Computed values

compound  symmetry  case  experiment  functional  remark  result
orthorhombic perovskite TiMgO3  Pnma  -  TiMgO3 (R-3): volume 10.25 Å³/atom (diffraction)  rigid-ion Morse (force field)  -  mean atomic volume 10.1 Å3/atom
Zn2BiBr  R3m  -  -  DFT (LDA)  -  bulk modulus 36 GPa
AlNi2Ru  Fm-3m  -  -  DFT (LDA)  -  mean atomic volume 11.7 Å3/atom
SbBN2  Amm2  -  -  rVV10  -  mean atomic volume 13.9 Å3/atom
NbTaV2O8  C2/m  (100) biaxial strain, ε = -3%  -  PET-OMat-S (machine-learned potential)  -  strain energy 18.26 meV/atom; half-trace of the in-plane stress tensor (compression negative) -8.177 GPa
ZrGeO4  P4/nbm  -  -  LAK  -  conduction-band effective mass 1.30 m_e
MgTe  Fm-3m  initial structure: P3121  MgTe (P63mc): volume 33.00 Å³/atom (diffraction)  PET-MAD-S 1.6+D3(BJ) (machine-learned potential)  -  mean atomic volume 25.7 Å3/atom
Cd2SSe  P4/mmm  +0.8% [001] uniaxial strain  -  r2SCAN+D4  -  wavenumber of the lowest-lying optical phonon at the Brillouin zone centre (negative if imaginary) 46.07 1/cm
Sn6In3PdAu2  Cm  -  -  MACE-MPA-0 (machine-learned potential)  without LO-TO splitting  highest-frequency Γ mode without LO–TO splitting 148 1/cm
Al2NP  P3m1  at 20 gigapascals  -  PET-OMAD-S+D3(BJ) (machine-learned potential)  -  wavenumber of the lowest-lying optical phonon at the Brillouin zone centre (negative if imaginary) -25.30 1/cm
HfSiCSn  P3m1  -  -  DFT-PBE  -  calculated density 7.663 g/cm^3; average nearest-neighbour interatomic distance 2.278 Å; a 3.258 Å; lattice parameter c 15.90 Å; average distance from the Hf site to its first coordination shell 2.784 Å
TiRu2SrO6  P4/mmm  -  -  LAK  -  net magnetization 0.32 μB per atom